Computed values

Zn2Nb2Te5 in P63/mmc by r2SCAN+rVV10 → net magnetic moment μ 0.00 μB per atom
Co1 F1 O2 Sr1 in P21 by HSE → net magnetic moment μ 0.00 μB per atom
Al1 Ge4 in P-1 by r²SCAN → net magnetic moment μ 0.00 μB per atom
Mn2TiO4 in Imma by r2SCAN+U → net magnetic moment μ 0.00 μB per atom [expt.: Mn2TiO4 (β, Fd-3m): saturation moment per atom 0.071 μB]
B1 Na3 O8 P2 in C2/c by r²SCAN → net magnetic moment μ 0.00 μB per atom
O6 Si1 Zr2 in C2 by r²SCAN → net magnetic moment μ 0.00 μB per atom
Co3 O6 Ta1 in R3 by r2SCAN+U → net magnetic moment μ 0.00 μB per atom
Fe2 Ni1 O6 Si1 in C2/m by r2SCAN+U → net magnetic moment μ 0.00 μB per atom
Ge1 In2 Ti1 in P4/nmm by r²SCAN → net magnetic moment μ 0.00 μB per atom
α-MnAs in P63/mmc by r²SCAN → net magnetic moment μ 1.83 μB per atom [expt.: saturation moment per atom 1.7 μB (hexagonal NiAs-type, single crystal, 0 K, magnetization)]
B4 Co1 Ti1 in Cmmm by r²SCAN → net magnetic moment μ 0.00 μB per atom
C7 S8 Ti2 V2 in P3 by r²SCAN (remark: the magnetic order is undecided) → net magnetic moment μ 0.11 μB per atom
As2 Ba1 Ge6 In2 in R-3m by r²SCAN → net magnetic moment μ 0.00 μB per atom
MgNiFeSnSe4 in Pmm2 by HSE06+D3 (remark: the magnetic order is undecided) → net magnetic moment μ 0.08 μB per atom
Ir1 Lu1 O4 in Pnnm by r²SCAN → net magnetic moment μ 0.00 μB per atom
Al4 Cu1 Fe3 in I4/mmm by GGA-PBEsol → net magnetic moment μ 0.09 μB per atom